Q: What does HSE06 give for InGaTe2 in P63mc?
A: The calculated smallest direct band-gap energy Eg,dir is 1.30 eV, the bandgap calculated with spin–orbit coupling (SOC) is 1.16 eV, the mass per unit volume is 5.10 g cm⁻³ and the formation energy ΔEcp relative to the most competing phases is 24 meV atom⁻¹.

Q: What does r2SCAN+rVV10 give for tetragonal CsSi2P3 in No. 115?
A: The calculated smallest direct band-gap energy Eg,dir is 0.88 eV.

Q: What does HSE06 give for Mg2Hf5O12 in P-1?
A: The calculated smallest direct band-gap energy Eg,dir is 6.35 eV, the mass per unit volume is 8.57 g cm⁻³ and the formation energy ΔEcp relative to the most competing phases is 40 meV atom⁻¹.

Task: estimate the HSE06 result for monoclinic Cs2PtTe2 in No. 12.
Answer: calculated smallest direct band-gap energy Eg,dir 2.35 eV and bandgap calculated with spin–orbit coupling (SOC) 1.74 eV

Task: estimate the HSE06 result for monoclinic CaAlSnN3 in No. 9.
Answer: calculated smallest direct band-gap energy Eg,dir 3.21 eV and mass per unit volume 4.49 g cm⁻³

Q: What does HSEsol give for Be2GeSi7O18 in P1?
A: The calculated smallest direct band-gap energy Eg,dir is 7.15 eV, the mass per unit volume is 2.87 g cm⁻³ and the formation energy ΔEcp relative to the most competing phases is 34 meV atom⁻¹.

Q: What does HSE06 give for cubic KNa2Sb in No. 225?
A: The calculated smallest direct band-gap energy Eg,dir is 1.50 eV.
Experiment gives it a band gap of 1.0 eV (cubic, p-type photocathode).

Task: estimate the HSE06 result for Zn2Pt3O8 in P4332.
Answer: calculated smallest direct band-gap energy Eg,dir 2.47 eV and bandgap calculated with spin–orbit coupling (SOC) 2.54 eV

Q: What does HSE06 give for CaPoO3 in R3c?
A: The calculated smallest direct band-gap energy Eg,dir is 4.07 eV.

Q: What does HSE06 give for orthorhombic RbLaZnTe3 in No. 63?
A: The calculated smallest direct band-gap energy Eg,dir is 2.29 eV.

Q: What does HSE06 give for trigonal ZnSeCl in No. 164?
A: The calculated smallest direct band-gap energy Eg,dir is 2.24 eV.

Q: What does HSE06 give for orthorhombic Y3InSe6 in No. 58?
A: The calculated smallest direct band-gap energy Eg,dir is 1.45 eV and the bandgap calculated with spin–orbit coupling (SOC) is 1.42 eV.

Q: What does HSE06 give for GaAl3N4 in P3m1?
A: The calculated smallest direct band-gap energy Eg,dir is 4.70 eV and the bandgap calculated with spin–orbit coupling (SOC) is 4.69 eV.
When Al0.75Ga0.25N (alloy, wurtzite, P63mc) is measured, the band gap is 5.25 eV (film, 300 K, deep-UV photoluminescence). When GaAl3N4 (alloy, P63mc) is measured, the band gap is 5.2 eV (film, doped, 295 K, photoluminescence).

Task: estimate the HSE06 result for tetragonal TiTaO4 in No. 109.
Answer: calculated smallest direct band-gap energy Eg,dir 1.92 eV

Task: estimate the r2SCAN result for tetragonal LaSc2GaN4 in No. 121.
Answer: calculated smallest direct band-gap energy Eg,dir 2.60 eV

Task: estimate the HSE06 result for trigonal Sr2Ca2Ru2O9 in No. 150.
Answer: calculated smallest direct band-gap energy Eg,dir 2.80 eV, mass per unit volume 4.86 g cm⁻³ and formation energy ΔEcp relative to the most competing phases 44 meV atom⁻¹